{"compound": "Mg3Pd2Ga", "space_group": "Fd-3m", "method": "r²SCAN", "ΔE_f [eV/atom]": -0.60}
{"compound": "SrYIn", "space_group": "P4/nmm", "method": "r²SCAN", "unscreened Drude plasma energy [eV]": 1.76, "minimum principal-axis bare plasma energy ħω_p,min [eV]": 1.63, "lowest bulk plasmon energy [eV]": 10.67, "solar absorptance at zero transmittance [%]": 53, "luminous transmittance of a 10 nm thick film [%]": 33, "spectral width of the hyperbolic regime [eV]": 0.00}
{"compound": "LaRhIn5", "space_group": "P4/mmm", "method": "r²SCAN", "nearest-neighbour bond length d(Rh–In) [Å]": 2.77, "nearest-neighbour In–In distance [Å]": 2.93, "nearest-neighbour bond length d(La–In) [Å]": 3.33}
{"compound": "Ag5(PO4)F2", "space_group": "Amm2", "method": "r²SCAN", "hole effective mass along [100] [mₑ]": 0.81, "hole effective mass along [001] [mₑ]": 2.5, "b-axis hole effective mass [mₑ]": 18}
{"compound": "B4 magnesium oxide", "method": "r²SCAN", "shear elastic modulus [GPa]": 47.8, "elastic modulus (E) [GPa]": 127, "Poisson's coefficient ν": 0.33, "crystallographic density D_x [g cm⁻³]": 2.84, "bulk modulus B [GPa]": 115, "elastic anisotropy (universal index)": 0.87, "measured": "MgO (Fm-3m): shear modulus 131 GPa, bulk modulus 164 GPa; MgO (cubic, Fm-3m): Young's modulus 300 GPa (polycrystal, 293 K), Poisson's ratio 0.175 (293 K, polycrystal average from single-crystal data); MgO (periclase, Fm-3m): density 3.6 g/cm³ (specific gravity)"}
{"compound": "Mn2NiPt8", "space_group": "C2/m", "method": "r²SCAN", "saturation magnetic polarisation J_s [T]": 0.11, "DOS spin polarization at E_F [%]": -18}
{"compound": "ZnAlON", "space_group": "Pca21", "method": "r²SCAN", "hole effective mass along [001] [mₑ]": 0.64, "hole effective mass along [100] [mₑ]": 2.9, "b-axis hole effective mass [mₑ]": 5.6}
{"compound": "Ti6CrCo5", "space_group": "Cmmm", "method": "r²SCAN", "elastic stiffness C44 [GPa]": 78.7, "elastic stiffness C55 [GPa]": 79.5, "elastic stiffness C66 [GPa]": 93.0}
{"compound": "Rh4Pt3Sn", "space_group": "C2/m", "method": "r²SCAN", "ε_2^inter(3 eV)": 14, "ε_2^inter(5 eV)": 6.0}
{"compound": "CrFe14Si", "space_group": "Cmmm", "method": "r²SCAN", "EFG V_zz (Cr) [×10²¹ V/m²]": -1.69, "EFG asymmetry (Cr)": 0.57, "magnitude of e²qQ/h at the Cr site [MHz]": 6.12, "highest nuclear quadrupole resonance frequency of chromium [MHz]": 3.22, "EFG V_zz (Si) [×10²¹ V/m²]": -0.20, "EFG asymmetry (Si)": 0.41}
{"compound": "ordered Mg0.5Cd0.5NpO4", "space_group": "Cmmm", "method": "r²SCAN", "ΔE_f [eV/atom]": -2.75}
{"compound": "Na2Mn3I2Cl6", "space_group": "R-3m", "method": "r²SCAN+U+rVV10", "nearest-neighbour bond length d(Mn–Cl) [Å]": 2.59, "nearest-neighbour bond length d(Mn–I) [Å]": 2.79, "nearest-neighbour bond length d(Na–Cl) [Å]": 2.94}
{"compound": "Ca2Pd6ZnB", "space_group": "R-3m", "method": "r²SCAN", "ε_2^inter(0.5 eV)": 34, "ε_2^inter(0.75 eV)": 16, "ε_2^inter(1 eV)": 20, "ε_2^inter(1.25 eV)": 22, "ε_2^inter(1.5 eV)": 24, "ε_2^inter(2 eV)": 26}
{"compound": "KBiIF3", "space_group": "C2/m", "method": "r²SCAN", "DOS effective mass m_d* of the conduction band [mₑ]": 2.6, "N_c at 300 K [per cm³]": 1e+20, "E_CB2 − E_CB1 [eV]": 0.15, "valence-band hole effective mass [mₑ]": 0.96, "density-of-states mass m_d* for holes [mₑ]": 2.9, "effective density of states at the valence band edge at 300 K [per cm³]": 1.2e+20}
{"compound": "Ba2Mn(PO4)2", "space_group": "P21/c", "method": "r²SCAN+U", "elastic stiffness C11 [GPa]": 91.6, "elastic stiffness C12 [GPa]": 49.6, "elastic stiffness C13 [GPa]": 40.5, "elastic stiffness C22 [GPa]": 107, "elastic stiffness C23 [GPa]": 68.7, "elastic stiffness C33 [GPa]": 121}
{"compound": "ThV2O7·2H2O", "space_group": "P-1", "method": "HSE", "theoretical minimum direct band gap [eV]": 4.78, "theoretical band gap including spin-orbit coupling [eV]": 4.75, "theoretical smallest direct gap including spin–orbit coupling (SOC) [eV]": 4.77}
{"compound": "La2FeAl3", "space_group": "P63/mmc", "method": "r²SCAN", "max. atomic-sphere spin moment m_s [Bohr magnetons]": 2.85, "energy of the lowest competing magnetic order relative to the lowest altermagnetic order [meV per magnetic atom]": -28}
{"compound": "FeCu3Zn4", "space_group": "P4/mmm", "method": "r²SCAN", "intraband plasma frequency [eV]": 6.35, "RMS Fermi velocity [×10⁵ m/s]": 7.85, "product of electrical resistivity ρ and carrier mean free path λ [×10⁻¹⁶ Ω m²]": 10.2, "ω_p,min [eV]": 5.50, "ω_p,max [eV]": 6.73, "ρλ product along the best axis [×10⁻¹⁶ Ω m²]": 9.09}
{"compound": "KHoSiS4", "space_group": "P21", "method": "r²SCAN", "average volume per atom [A^3/atom]": 24.6}
{"compound": "C17H23NO4", "space_group": "P1", "method": "r²SCAN+rVV10", "effective mass of electrons [mₑ]": 2.20}
{"compound": "Ag25Bi3O18", "space_group": "P-3", "method": "r²SCAN shifted to the HSE06 gap", "theoretical blueshift of the absorption onset from the bandgap [eV]": 0.12, "threshold energy for direct absorption of 10 per micrometer [eV]": 2.87, "absorption coefficient at 589 nm from direct transitions [per μm]": 8.6, "limiting efficiency of a 0.5-micrometre-thick solar cell based on the direct absorption spectrum [%]": 29.1}
{"compound": "V6MoRu5", "space_group": "Cmmm", "method": "r²SCAN", "average volume per atom [A^3/atom]": 13.5}
{"compound": "C12H12BrP", "space_group": "C2/m", "method": "r²SCAN+rVV10", "elastic stiffness C44 [GPa]": 1.3, "elastic stiffness C55 [GPa]": 6.1, "elastic stiffness C66 [GPa]": 2.6, "elastic stiffness C15 [GPa]": -2.2, "elastic stiffness C25 [GPa]": -1.1, "elastic stiffness C35 [GPa]": 4.4}
{"compound": "Ce2Co12P7", "space_group": "P-6", "method": "r²SCAN", "orbital-resolved DOS at E_F for Ce 5d (eV⁻¹ per Ce atom)": 0.31, "orbital-resolved DOS at E_F for Ce 4f (eV⁻¹ per Ce atom)": 0.55, "orbital-resolved DOS at E_F for Co 3d (eV⁻¹ per Co atom)": 0.46, "orbital-resolved DOS at E_F for P 3p (eV⁻¹ per P atom)": 0.19}
{"compound": "NiP3O9", "space_group": "P-1", "method": "r²SCAN+U", "max. atomic-sphere spin moment m_s [Bohr magnetons]": 1.79}
{"compound": "Ca3Au8Sb", "space_group": "R3m", "method": "r²SCAN", "nearest-neighbour Au–Au distance [Å]": 2.77, "nearest-neighbour bond length d(Ca–Au) [Å]": 3.14, "nearest-neighbour bond length d(Au–Sb) [Å]": 3.27}
{"compound": "Sc4CoPt3", "space_group": "I4/mmm", "method": "r²SCAN", "ε_2^inter(0.5 eV)": 66, "ε_2^inter(0.75 eV)": 35, "ε_2^inter(1 eV)": 21, "ε_2^inter(1.25 eV)": 22, "ε_2^inter(1.5 eV)": 16, "ε_2^inter(2 eV)": 12}
{"compound": "ScGa2Ge", "space_group": "P4/mmm", "method": "r²SCAN", "intraband plasma frequency [eV]": 7.07, "RMS Fermi velocity [×10⁵ m/s]": 9.48, "product of electrical resistivity ρ and carrier mean free path λ [×10⁻¹⁶ Ω m²]": 10.3, "ω_p,min [eV]": 6.99, "ω_p,max [eV]": 7.25, "ρλ product along the best axis [×10⁻¹⁶ Ω m²]": 9.90}
{"compound": "Cd3GeO5", "space_group": "P4/nmm", "method": "r²SCAN shifted to the HSE06 gap", "long-wavelength refractive index": 2.01, "high-frequency dielectric constant": 4.06, "n(589 nm)": 2.12, "static electronic birefringence": 0.005, "optical birefringence at 589 nm": 0.004, "threshold energy for direct absorption of 1 per micrometer [eV]": 2.71}
{"compound": "Y3TiNi8", "space_group": "R3m", "method": "r²SCAN", "number of 4d electrons per yttrium atom in filled states": 2.4, "barycentre of the filled part of the Y 4d band referenced to the Fermi energy [eV]": -2.72, "number of 3d electrons per titanium atom in filled states": 2.8, "barycentre of the filled part of the Ti 3d band referenced to the Fermi energy [eV]": -2.01, "number of 3d electrons per nickel atom in filled states": 8.8, "barycentre of the filled part of the Ni 3d band referenced to the Fermi energy [eV]": -2.09}
{"compound": "La3NiGa3Sn2", "space_group": "P-62m", "method": "r²SCAN", "C_abs/V of a small sphere in water (400–700 nm) [μm²/μm³]": 12, "C_abs/V of a small sphere in water (700–1350 nm) [μm²/μm³]": 4.2}
{"compound": "Ta2NbC3", "space_group": "Immm", "method": "r²SCAN", "spectral width of the hyperbolic regime [eV]": 0.00, "⟨ε_2^inter⟩ (800–2500 nm)": 23}